Calculated properties

formula	space group	case	lab value	theory	average volume per atom [Å3/atom]
tetragonal Pd3Au4	I4/mmm	-	-	PBEsol	15.9
monoclinic In2BiGaS6	Cm	-	-	r2SCAN+D3(BJ)	23.9
monoclinic RbAsS2	Cc	-	-	r2SCAN	32.3
Ta4SiCN2	Pmm2	-	-	HISS	12.2
tetragonal PdZr8	I4/mmm	-	-	r2SCAN+SOC	21.8
monoclinic Al4Ga2PNAs4	Cm	-	-	PBEsol	19.9
1T-tin disulfide	-	-	-	PET-OMAD-S+D3(BJ) (machine-learned potential)	21.0
cubic Zn4Mo	Im-3m	-	-	MACE-MPA-0 (machine-learned potential)	21.2
Ag2CuRu	P4mm	-	-	HSE03	15.0
trigonal In2Mn3VC2	P3m1	-	-	PBEsol	12.4
orthorhombic CaSr2BaS4	Cmmm	-	-	HSE06	27.7
trigonal Al3GaN2P2	P3m1	-	-	PET-OMat-S (machine-learned potential)	15.6
triclinic In2P2S2Te5Se	P1	ε_[010] = -0.5%, uniaxial	-	r2SCAN	32.7
triclinic Ag4S3O3	P1	-	-	PBEsol	16.2
tetragonal Cu2SrO2	I4_1/amd	-	-	r2SCAN	14.7
orthorhombic Pb3Pt5	Cmmm	-	-	PBEsol	18.5
CdAlSbO	Cm	-	-	HISS	22.3
orthorhombic indium(I) chloride (InCl)	Cmcm	-	InCl (P213): volume 29.56 Å³/atom (diffraction)	r2SCAN	29.5
orthorhombic ordered Hf3Te0.5Se1.5	Amm2	-	-	r2SCAN+rVV10	22.2
BaSr2Mg2O5	C2/m	-	-	LDA	14.3
tetragonal Mo5W2Nb	I4/mmm	-	-	PET-OMAD-S (machine-learned potential)	15.7
BeCuAgGeSe4	I-4	-	-	HSE06	21.8
tetragonal PbPO2Br	I4mm	-	-	PBEsol	17.0
HfFeIrZn	F-43m	-	-	MS-B86bl	14.5